Simulation summary

GaAlAs$_2$ (P3m1) by PET-OMat-S (machine-learned potential) -> volume per atom 23.7 Å3/atom
IrWO$_5$ (Amm2), +1.6% isotropic strain within the (001) plane by DFT (PBE) -> volume per atom 13.8 Å3/atom
CrFeO3 (R-3) by MACE-MPA-0 (machine-learned potential) -> volume per atom 10.6 Å3/atom
Sn4ZnSe5 (I4/mmm) by PET-OMAD-S (machine-learned potential) -> volume per atom 25.0 Å3/atom
ScAlN$_2$ (C2/m), +1% isotropic strain within the (001) plane by DFT (LDA) -> volume per atom 9.7 Å3/atom
GaB2N3 (C2/m) by rev-vdW-DF2 -> volume per atom 10.6 Å3/atom
cubic perovskite SrNbO$_3$ (Pm$\bar{3}$m), -0.5% isotropic strain within the (001) plane by WC -> volume per atom 13.0 Å3/atom [observed: unstrained SrNbO3 (Pnma): volume = 13.07 Å³/atom (diffraction)]
Ge$_7$Si (Pmm2), +1.5% isotropic strain within the (100) plane by DFT (PBEsol) -> volume per atom 23.1 Å3/atom
Ga$_2$Al$_3$Sb$_5$ (Cm), -3% isotropic strain within the (001) plane by PET-OMat-S (machine-learned potential) -> volume per atom 29.0 Å3/atom
rock-salt ScN (Fm$\bar{3}$m) by PET-OMat-S+D3(BJ) (machine-learned potential) -> volume per atom 11.2 Å3/atom [observed: volume = 10.94 Å³/atom (diffraction)]
TaIr3O8 (Cmmm) by SevenNet-l3i5 (machine-learned potential) -> volume per atom 11.3 Å3/atom
CoAgSi2 (Pmn21) by MACE-MPA-0 (machine-learned potential) -> volume per atom 15.0 Å3/atom